{"compound": "Sr4SnTe5", "space_group": "I4/mmm", "system": "uniaxial strain ∥ [001]: -0.75%", "method": "HSE06", "theoretical bandgap [eV]": 1.22}
{"compound": "WNi2", "space_group": "P6/mmm", "method": "MACE-MPA-0 (machine-learned potential)", "volume per atom [A^3/atom]": 12.4}
{"compound": "4H-Ge", "space_group": "P63/mmc", "system": "+3.6% equibiaxial strain in (11-20)", "method": "r2SCAN", "E_strain [meV per atom]": 28.35, "avg. in-plane stress (+ = tension) [GPa]": 5.246}
{"compound": "CaGaAsO", "space_group": "P63mc", "system": "constrained to the CaAlAsO lattice", "method": "r2SCAN", "lowest optical-branch frequency at the BZ center (negative for an imaginary mode) [cm-1]": 61.47}
{"compound": "LuSi2NbO8", "space_group": "I-4", "method": "PET-OMat-S+D3(BJ) (machine-learned potential)", "lowest optical-branch frequency at the BZ center (negative for an imaginary mode) [cm-1]": 154.0, "Tr(κ_L)/3 at 300 K [W m⁻¹ K⁻¹]": 9.709, "basal-plane (⊥ c) lattice thermal conductivity at T = 300 K [W m⁻¹ K⁻¹]": 11.73, "c-axis lattice thermal conductivity at 300 K [W m⁻¹ K⁻¹]": 5.673, "lattice thermal conductivity (κ_xx + κ_yy + κ_zz)/3 at 300 K with one isotope per element [W m⁻¹ K⁻¹]": 9.721}
{"compound": "wurtzite CdTe", "space_group": "P63mc", "system": "+3% biaxial strain in the (11-20) plane", "measured": "unstrained CdTe (F-43m): volume = 34.01 Å³/atom (diffraction)", "method": "PBEsol", "volume per atom [A^3/atom]": 35.3}
{"compound": "BaNiPF", "space_group": "P4/nmm", "system": "-1.6% equibiaxial strain in (001)", "method": "r2SCAN+SOC", "theoretical bandgap [eV]": 0.00}
{"compound": "K2ZrH6", "space_group": "P-62m", "method": "PBEsol", "remark": "doubtful: two programs disagree under PBEsol; without LO-TO splitting", "highest-frequency Γ mode without LO–TO splitting [cm-1]": 1370}
{"compound": "Sr2GaO4", "space_group": "I4/mmm", "system": "constrained to the Sr2AlO4 lattice", "method": "r2SCAN", "remark": "doubtful: the average over energy may be far from the value at the Fermi level itself, and can even change the other way", "mean density of states in a window of roughly ±0.2 eV centred on E_F [states/eV per atom]": 1.355}
{"compound": "MgHg2Zn5S8", "space_group": "P3m1", "method": "HSE06", "theoretical direct band gap [eV]": 1.721}
{"compound": "InBSb2", "space_group": "P-4m2", "method": "TM", "mean density of states in a window of roughly ±0.2 eV centred on E_F [states/eV per atom]": 0.134}
{"compound": "ScGaF6", "space_group": "Fm-3m", "method": "PBEsol", "static dielectric constant ε_0": 7.0}
{"compound": "CaO2", "space_group": "C2/c", "method": "HSE06", "volume per atom [A^3/atom]": 12.4}
{"compound": "C6Br4O6Ru2", "space_group": "C2/m", "system": "at 2 GPa", "method": "rVV10", "volume per atom [A^3/atom]": 17.5}
{"compound": "hexagonal delafossite YCuO2", "system": "+2.4% shear deformation between [11-20] and [1-100]", "measured": "unstrained YCuO2 (phase not stated): optical gap = 3.5 eV", "method": "HSE06", "theoretical bandgap [eV]": 3.92}
{"compound": "In4GaSb5", "space_group": "Imm2", "method": "PBEsol", "remark": "without LO-TO splitting", "highest-frequency Γ mode without LO–TO splitting [cm-1]": 201}